DFT results

Crystal  Space group  Case  Method  Volume [Å³/atom]  experiment
WFe3Si2  P4/mmm  -  MS-B86bl  11.1  -
CaAl2As2  R-3m  -  DFT (LDA)  22.3  -
CaClI  C2/m  under 2 GPa  PBEsol+D3  29.8  -
Cs2NaRhF6  Fm-3m  -  DFT-PBEsol  16.4  -
cubic perovskite SrFeO3  -  +3% (110) biaxial strain  DFT-PBEsol  11.3  -
SrCO3  R3m  +1.5% uniaxial strain along [0001]  PBE0-1/3  13.1  unstrained SrCO3 (Pnma): volume = 12.95 Å³/atom (diffraction)
Ti6CdCu2  Fmmm  -  DFT-PBEsol  15.8  -
HfNbMn2  P4/mmm  -  rev-vdW-DF2  14.8  -
Mg3Hf2Zr4In3  P-1  -  DFT-r2SCAN  21.6  -
FeRu3Ga12  Amm2  -  r²SCAN+rVV10  16.9  -
CsPdO6Cl  P312  -  DFT-PBEsol  15.2  -
LaHfNO2  I212121  -  vdW-DF-cx  13.8  -